{"compound": "As3 Br1 Hg2", "space_group": "No. 15", "method": "HISS", "calculated band gap [eV]": 1.69}
{"compound": "O4 V1 W1", "space_group": "No. 113", "method": "DFT-LDA", "calculated band gap [eV]": 0.00}
{"compound": "(11-20) Bi1 Fr1 Zn1 surface", "space_group": "No. 187", "system": "7.0 Å film", "method": "optPBE-vdW", "calculated band gap [eV]": 0.55}
{"compound": "ZrTa2N", "space_group": "P4/nmm", "method": "HSE", "calculated band gap [eV]": 0.00}
{"compound": "(110) In2 Zn1 Zr3 surface", "space_group": "No. 123", "system": "4.4 Å film", "method": "GGA-PBEsol", "calculated band gap [eV]": 0.00}
{"compound": "CdTe", "space_group": "Pbca", "method": "r²SCAN+D3(BJ)", "calculated band gap [eV]": 1.29, "experiment": "CdTe (cubic, F-43m): band gap = 1.45 eV"}
{"compound": "Hf1 S4 Zr1", "space_group": "No. 15", "method": "DFT-LDA", "calculated band gap [eV]": 0.91}
{"compound": "AgBi2S3F", "space_group": "P21/m", "system": "(010) surface, 7.9 Å film", "method": "HSE", "calculated band gap [eV]": 2.17}
{"compound": "(11-20) Ag1 La1 Mg1 Pd1 surface", "space_group": "No. 160", "system": "4.6 Å film", "method": "HSE", "calculated band gap [eV]": 0.00}
{"compound": "(110) O8 Sn3 Sr2 surface", "space_group": "No. 12", "system": "5.6 Å film", "method": "HSE", "calculated band gap [eV]": 3.56}
{"compound": "(11-20) C2 Mg1 S1 Sc4 surface", "space_group": "No. 187", "system": "6.7 Å film", "method": "HSE", "calculated band gap [eV]": 0.00}
{"compound": "LaScO3", "space_group": "P-6m2", "system": "(11-20) surface, 11.9 Å film", "method": "HISS", "calculated band gap [eV]": 2.40, "experiment": "bulk LaScO3 (Pnma): band gap = 6.0 eV (onset of optical conductivity)"}
{"compound": "(110) MnP-type zirconium monotelluride surface", "system": "10.0 Å film", "method": "r²SCAN", "calculated band gap [eV]": 0.00}
{"compound": "(100) I1 N1 Zn2 surface", "space_group": "No. 62", "system": "9.5 Å film", "method": "BEEF-vdW", "calculated band gap [eV]": 1.20}
{"compound": "Mn2 Ni1 O8", "space_group": "No. 147", "method": "HISS", "calculated band gap [eV]": 2.28}
{"compound": "Ru4PdSi5", "space_group": "P4/mmm", "system": "(110) surface, 8.2 Å film", "method": "HSE", "calculated band gap [eV]": 0.00}